DFT results

HISS run on CoPS (space group Pmn21), (010) surface, 4.4 Å film finished: calculated smallest direct gap = 1.610 eV
hybrid DFT (HSE06) run on In₄AlP₂Sb₃ (space group C2, No. 5), (100) slab, 4.9 Å thin film (remark: doubtful: the run may have ended in a false, metastable or unconverged electronic or spin state) finished: calculated smallest direct gap = 0.333 eV
hybrid DFT (HSE06) run on ThCuPO (space group P4/nmm, No. 129), (100) slab, 7.7 Å thin film finished: calculated smallest direct gap = 0.693 eV
N12-SX run on Pt₃SeS₅ (space group Cm, No. 8), 2D sheet, 1-layer-thick film finished: calculated smallest direct gap = 2.800 eV
N12-SX run on magnesium zinc oxide (Mg₂ZnO₃) (space group Cmmm, No. 65), (010) slab, 12.7 Å thin film finished: calculated smallest direct gap = 4.676 eV
HISS run on In₂Ga₂P₃As (space group Cm, No. 8), (010) slab, 4.0 Å thin film finished: calculated smallest direct gap = 2.887 eV
rMS-RPBEl run on BaH₂TeO₂F₄ (space group Pmn2₁, No. 31), (100) slab, 8.2 Å thin film finished: calculated smallest direct gap = 5.252 eV; vs experiment: bulk BaH2TeO2F4 (Pmn21): optical gap = 5.9 eV
HSEsol run on Sn₂GeSi₂ (space group C2/m, No. 12), (001) slab, 11.5 Å layer with hydrogen surface passivation finished: calculated smallest direct gap = 0.937 eV
hybrid DFT (HSE06) run on cadmium mercury zinc selenide (CdHg₂Zn₂Se₅) (space group I4̄m2, No. 119), (100) slab, 6.3 Å thin film finished: calculated smallest direct gap = 1.863 eV
HSE06@PBE run on KSbF6 (space group Fm-3m), (001) surface, 13.6 Å film finished: calculated smallest direct gap = 7.743 eV
hybrid DFT (HSE06) run on MgPbSnSe3 (space group P3m1), (11-20) surface, 4.1 Å film finished: calculated smallest direct gap = 2.725 eV
rev-vdW-DF2 run on Hf2Sn2PtSe10 (space group Cm), sheet, 1 layer finished: calculated smallest direct gap = 1.099 eV
HSE06+D3 run on magnesium tin zinc oxide (MgSn₄ZnO₆) (space group Cm, No. 8) finished: calculated smallest direct gap = 1.683 eV, harmonic mean of the directional hole effective masses = 0.565 m_e
DFT (PBEsol) run on gallium tantalum oxide (GaTaO₄) (space group C2/m, No. 12), (110) slab, 10.8 Å thin film finished: calculated smallest direct gap = 3.745 eV
AM05 run on In₂Ga₂STe₃ (space group R3m, No. 160), (112̄0) slab, 6.2 Å thin film finished: calculated smallest direct gap = 0.501 eV
hybrid DFT (HSE06) run on magnesium cadmium mercury sulfide (MgCdHgS₃) (space group Imm2, No. 44) finished: calculated smallest direct gap = 2.005 eV, harmonic mean of the directional hole effective masses = 0.437 m_e
SOGGA run on yttrium scandium indium nitride (YScIn₂N₄) (space group P2₁/m, No. 11) finished: calculated smallest direct gap = 1.176 eV
HSEsol run on InGa4N2As3 (space group R3m), (11-20) surface, 3.7 Å film finished: calculated smallest direct gap = 2.560 eV
vdW-DF-cx run on cesium sodium vanadium oxide (Cs₂NaVO₄) (space group P2₁/m, No. 11), (010) slab, 6.1 Å thin film (remark: doubtful) finished: calculated smallest direct gap = 4.036 eV
hybrid DFT (HSE06) run on Pb₅S₃Te₂ (space group R3̄m, No. 166), (010) slab, 4.3 Å thin film finished: calculated smallest direct gap = 1.942 eV
WC run on In₃Al₂As₄Sb (space group Imm2, No. 44) finished: calculated smallest direct gap = 0.196 eV
hybrid DFT (HSE06) run on Ga4N2PAs (space group Cm), (010) surface, 7.1 Å film finished: calculated smallest direct gap = 1.573 eV
hybrid DFT (HSE06) run on yttrium lead telluride (Y₂PbTe₄) (space group C2/m, No. 12), (001) slab, 20.4 Å thin film finished: calculated smallest direct gap = 1.128 eV
DFT (PBEsol) run on Cd₂HgSe₂Te (space group Cm, No. 8), (010) slab, 8.8 Å thin film finished: calculated smallest direct gap = 1.072 eV
DFT (r2SCAN) run on CaAgBi (space group P63mc), (10-10) surface, 8.3 Å film finished: calculated smallest direct gap = 0.200 eV
hybrid DFT (HSE06) run on Ru₂GeSi (space group P2₁, No. 4) finished: calculated smallest direct gap = 0.778 eV; vs experiment: RuSi0.5Ge0.5 (alloy, P213): band gap = 0.2 eV (electrical transport)
DFT (r2SCAN) run on KSnH (space group Ama2), (100) surface, 11.7 Å film finished: calculated smallest direct gap = 0.505 eV
hybrid DFT (HSE06) run on potassium thallium chloride (KTlCl₄) (space group I4₁/a, No. 88), (001) slab, 15.1 Å thin film finished: calculated smallest direct gap = 3.979 eV
hybrid DFT (HSE06) run on KLiZnTe2 (space group I-4m2), (100) surface, 4.3 Å film finished: calculated smallest direct gap = 2.762 eV
DFT-LDA run on CaLa2ZrO6 (space group P21/c), (010) surface, 6.0 Å film finished: calculated smallest direct gap = 3.231 eV
HISS run on Li5CuO4 (space group P-1), (100) surface, 6.6 Å film finished: calculated smallest direct gap = 3.682 eV
DFT (PBEsol) run on barium magnesium fluoride (Ba₂MgF₆) (space group P3̄m1, No. 164), (101̄0) slab, 19.9 Å thin film finished: calculated smallest direct gap = 5.298 eV